DFT results

- NdZnAsO (P4/nmm): PBEsol+SOC density of states within about 0.2 eV of the Fermi level 1.054 states/eV per atom, largest spin moment on one atom 2.835 μB, largest orbital moment on one atom, in size 2.220 μB
- YAgS2 (Pnma), neutral Ag vacancy, 32-atom cell, from the pure elements: PBEsol formation energy 1.10 eV
- SmOBr (P4/nmm, no. 129): HSE03 (remark: doubtful) calculated band gap 3.02 eV
- CrB-type YGe: r2SCAN+D3(BJ) formation energy -1.03 eV/atom
- MgLaPd (P6̄2m, no. 189), (101̄0) face, film thickness 19.8 Å: PBEsol surface energy 1.09 J/m2
- CaSnO3 (R-3): evGW0@r2SCAN calculated widest gap near the Fermi level 5.377 eV, calculated gap between filled and empty levels 5.377 eV [experiment: band gap 4.4 eV (powder, optical absorption)]
- MoP₂ (Cmc2₁, no. 36), Sb-on-Mo substitution (SbMo), 1/12 substitution: optB88-vdW (remark: doubtful: it includes the strain energy of another functional's geometry) substitution energy 5.11 eV
- ZnTeO₃ (Pnma, no. 62): r2SCAN volume 12.2 Å³/atom [experiment: ZnTeO3 (Pbca): volume 14.46 Å³/atom (diffraction)]
- CrPd₂Au₆ (C2/m, no. 12), (010) face, film thickness 6.0 Å: PBEsol (remark: not the ground state) work function 5.13 eV
- Bi₂Pd (Fm3̄m, no. 225), neutral Bi vacancy (VBi), 24-atom host supercell: MS-B86bl density of states within about 0.4 eV of the Fermi level 0.454 states/eV per atom
- Sc₃PdCu₂Zn₃ (P6̄2m, no. 189): SevenNet-0 (machine-learned potential) volume 16.8 Å³/atom
- ScHf₂Zr₄ (R3̄m, no. 166), (112̄0) face, film thickness 6.4 Å: r2SCAN density of states within about 0.2 eV of the Fermi level 1.034 states/eV per atom